Calculated properties

Ta2Mo2C3 (C2/m) was studied in r2SCAN, where its theoretical Eg equals 0.00 eV.

LuCu4Al8 (I4/mmm) was studied in r2SCAN, where its theoretical Eg equals 0.00 eV.

SrCuScSe3 (Cmcm) was studied in HSE06, where its theoretical Eg equals 1.55 eV.

Within HSE06, Bi3FeO7 (C2221) is found to have a theoretical Eg of 0.07 eV.

TbCo2Ni3 (Cmmm) was studied in r2SCAN (remark: 4f levels left out), where its theoretical Eg equals 0.00 eV.

Within GW (G0W0@r²SCAN), Ti3GeO8 (C222) (start: r²SCAN) is found to have a theoretical Eg of 4.19 eV.

Gd3Cu3Sb4 (I-43d) was studied in HSE06, where its theoretical Eg equals 0.45 eV.

chalcopyrite LiGaTe2 (I-42d) was studied in G0W0 with spin-orbit coupling, where its theoretical Eg equals 2.70 eV. As measured, it has a band gap of 2.41 eV.

Within r²SCAN+U, Mg3MnO4 (I4/mmm) is found to have a theoretical Eg of 2.92 eV.

La3BiO6 (Cmcm) was studied in G0W0 with spin-orbit coupling, where its theoretical Eg equals 4.69 eV.

VOBr (Pmmn) was studied in r²SCAN+U+rVV10, where its theoretical Eg equals 1.44 eV.

Within HSE06, Ba2BiInSe5 (Cmc21) is found to have a theoretical Eg of 1.78 eV. Experimentally, it has a band gap of 1.4 eV.

ordered CdSe0.8S0.2 (Cmc21) was studied in G0W0 with spin-orbit coupling, where its theoretical Eg equals 1.81 eV.

TmBiTe3 (R3m) was studied in r²SCAN+U+rVV10 (remark: 4f levels left out), where its theoretical Eg equals 1.27 eV.

Within r²SCAN+rVV10, CaPtCu (Imma) is found to have a theoretical Eg of 0.00 eV.

Within HSE06, WSi35C36 (P3m1) is found to have a theoretical Eg of 1.65 eV.

Within evGW0, SnTe (Pnma) is found to have a theoretical Eg of 0.64 eV. Experimentally, SnTe (rock salt) has a band gap of 0.18 eV (300 K, direct).

Within HSEsol, Sc7In8TiSe16 (C2/m) is found to have a theoretical Eg of 0.29 eV.

LiMg (Imma) was studied in r²SCAN+rVV10, where its theoretical Eg equals 0.00 eV.

LaGaSe2 (Pm) was studied in DD-r²SCANH with spin-orbit coupling, where its theoretical Eg equals 0.99 eV.

BeCdSi2P4 (C2) (treated as non-magnetic) was studied in HSE06, where its theoretical Eg equals 2.04 eV.

Within HSE06+D3, MgHg2CdTe4 (I-42m) is found to have a theoretical Eg of 1.24 eV.

InSiTe3 (R-3) was studied in HSE06 with spin-orbit coupling, where its theoretical Eg equals 1.09 eV.

Within r2SCAN, Ta2Nb6W (P-1) is found to have a theoretical Eg of 0.00 eV.